C22H14N2 (P-1): theory against experiment

Volume: calculated: r2SCAN+rVV10 10.47 Å³/atom | measured: 11.31 Å³/atom (173 K, diffraction)